| Formula | Symmetry | Case | Functional | E_f [eV/atom] | experiment |
|---|---|---|---|---|---|
| F₆FeZr | Immm | - | r²SCAN+U | -3.47 | - |
| NiPSr | P6₃/mmc | no spin | DFT (r2SCAN) | -0.95 | - |
| LiMnP | P4/nmm | - | DFT (r2SCAN) | -0.76 | - |
| CoGa₂Y | Cmmm | - | DFT (r2SCAN) | -0.53 | - |
| BeCTh | Cmcm | - | rev-vdW-DF2 | -0.29 | - |
| C₂CaO₃Tm₄ | R3̄m | - | DFT (r2SCAN) | -2.29 | - |
| magnesium chromate | Cmcm | - | DFT-PBE | -2.16 | MgCrO4 (phase not stated): formation enthalpy -318.3 kcal/mol |
| Be₂Cu₃Zn | P4/mmm | - | DFT (r2SCAN) | -0.11 | - |
| CuSeO4·H2O | P-1 | - | DFT (r2SCAN) | -0.83 | - |
| H₆O₆SiZn | P1 | - | r²SCAN+rVV10 | -1.55 | - |
| BiIrSe | P213 | no spin | DFT (r2SCAN) | -0.32 | - |
| Sc3Cr2O3Cl9 | P-3 | - | r²SCAN+rVV10 | -2.52 | - |
| K3BF6 | I4/m | - | r²SCAN0 | -2.87 | - |
| Be₂FeO₈P₂ | P3̄ | - | r²SCAN+U | -2.61 | - |
| InMnNaS₃ | R3m | - | DFT (r2SCAN) | -1.10 | - |
| IrLi₃O₆Sc | C2 | - | DFT (r2SCAN) | -2.02 | - |
| Ga₂U | P6/mmm | - | DFT (r2SCAN) | -0.39 | formation enthalpy -121.2 kJ/mol, or -0.4187 eV/atom (298.15 K, liquid gallium solution calorimetry) |
| nickel phosphorus trisulfide | C2/m | - | DFT (r2SCAN) | -0.42 | - |
| NaLiLu2O4 | Pmma | - | DFT (r2SCAN) | -3.10 | - |
| ClH₂I₃P₂ | P1 | - | r²SCAN+D4 | -0.18 | - |
| S₃TaTl | Pnma | - | r²SCAN+rVV10 | -0.91 | - |
| AgSe₂Tm | P2₁2₁2₁ | - | DFT (r2SCAN) | -1.41 | - |
| B₆Mg₄O₅Ti₄ | P3̄m1 | - | DFT-PBE | -1.86 | - |
| CoNiSi | P63/mmc | - | DFT (r2SCAN) | -0.34 | - |
| CoFe₃P₂ | Pmc2₁ | - | DFT (r2SCAN) | -0.38 | - |
| calcium hexafluorotitanate | Fm3̄m | - | r²SCAN0 | -4.03 | - |
| Fe₂GeN₃ | Cmc2₁ | - | DFT (r2SCAN) | -0.10 | - |
| BeHfOs | Pnma | - | DFT (r2SCAN) | -0.49 | - |
| barium nickel tantalate | P3̄m1 | - | DFT-PBE | -2.71 | - |
| Fe₂GeMnO₆ | R3 | - | r²SCAN+U | -1.82 | - |
| Sr4CoO5 | Pmmn | - | DFT (r2SCAN) | -2.57 | - |
| K₂PdSb₂ | Cmcm | - | DFT (r2SCAN) | -0.48 | - |